Ga2SrP2 (R-3m, no. 166) / OFR2 / average volume per atom: 22.0 Å^3/atom
Ni2InSi2 (I4/mmm, no. 139) / PET-OMat-S (machine-learned potential) / average volume per atom: 15.0 Å^3/atom
BaSb2O6 (barium antimonate) (P4/mmm, no. 123), (001) biaxial strain, ε = +2% / PET-OMAD-S (machine-learned potential) / average volume per atom: 14.7 Å^3/atom; vs measured: unstrained BaSb2O6 (P-31m): volume 15.59 Å³/atom (294 K, diffraction)
Ga4HgSb4Te (R3m, no. 160), -2% axial strain in the [11-20] direction / r2SCAN meta-GGA / average volume per atom: 29.7 Å^3/atom